First-principles data

NiMnSe2 [Pmma, No. 51] by r2SCAN+rVV10 → largest atomic moment 4.19 μB, magnetisation 0.00 T, lead of parallel spins over the best other order -97.1 meV per magnetic atom
MgMn4BeAs4 [P-4m2, No. 115] by DFT (r2SCAN) → largest atomic moment 3.93 μB, magnetisation 0.00 T, lead of parallel spins over the best other order -440 meV per magnetic atom
NaPr2OsO6 [P21/c] by DFT (r2SCAN) (remark: 4f moments left out) → largest atomic moment 1.37 μB, magnetisation 0.00 T, lead of parallel spins over the best other order -13 meV per magnetic atom
GdIr4B4 [P42/n] by DFT (PBE) → largest atomic moment 6.89 μB, magnetisation 0.00 T, size of the spin polarisation at Fermi level 0.0 %
manganese(II) selenite [Cc, No. 9] by r2SCAN+U → largest atomic moment 4.20 μB, magnetisation 0.00 T, lead of parallel spins over the best other order -11 meV per magnetic atom [experimental value: MnSeO3 (Pnma): ordered moment 4.64 μB (for Mn, 2.6 K, neutron powder diffraction)]
Rh2CoSn [I4/mmm, No. 139] by DFT (r2SCAN) → largest atomic moment 2.13 μB, magnetisation 0.55 T, size of the spin polarisation at Fermi level 21 %, lead of parallel spins over the best other order 65.4 meV per magnetic atom [experimental value: saturation moment per atom 0.61 μB]
MnBO3 [Pnma] by r2SCAN+U → largest atomic moment 3.39 μB, magnetisation 1.00 T, lead of parallel spins over the best other order 5 meV per magnetic atom
Na2NiRhO6 [R3, No. 146] by r2SCAN+U → largest atomic moment 1.11 μB, magnetisation 0.00 T, lead of parallel spins over the best other order -9 meV per magnetic atom
Cs3Mn6Te8 [C2, No. 5] by DFT (PBE) → largest atomic moment 3.93 μB, magnetisation 0.17 T, size of the spin polarisation at Fermi level 100 %, lead of parallel spins over the best other order -298 meV per magnetic atom
V3Be [Pm-3n, No. 223] by DFT (r2SCAN) → largest atomic moment 1.00 μB, magnetisation 0.00 T, size of the spin polarisation at Fermi level 0.0 %, lead of parallel spins over the best other order -29 meV per magnetic atom
NiMnI2 [P-4m2, No. 115] by r2SCAN+rVV10 → largest atomic moment 4.07 μB, magnetisation 0.00 T, lead of parallel spins over the best other order -20 meV per magnetic atom
Na3Fe2S4 [Cmmm, No. 65] by DFT (PBEsol) → largest atomic moment 2.73 μB, magnetisation 0.00 T, size of the spin polarisation at Fermi level 0.0 %, lead of parallel spins over the best other order -200 meV per magnetic atom
Co3PdH [Pm-3m] by DFT (r2SCAN) → largest atomic moment 1.79 μB, magnetisation 1.32 T, size of the spin polarisation at Fermi level 59 %, lead of parallel spins over the best other order 122 meV per magnetic atom
NiFe5O8 [C2/m, No. 12] by r2SCAN+U → largest atomic moment 3.97 μB, lead of parallel spins over the best other order -197 meV per magnetic atom
Li2RuF6 [P42/mnm] by DFT (r2SCAN) → largest atomic moment 1.17 μB, magnetisation 0.00 T, lead of parallel spins over the best other order -1 meV per magnetic atom
Rb4VO3Br2 [Cmcm, No. 63] by r2SCAN+U (remark: the magnetic order is undecided) → largest atomic moment 0.73 μB, magnetisation 0.04 T, lead of parallel spins over the best other order 0.0 meV per magnetic atom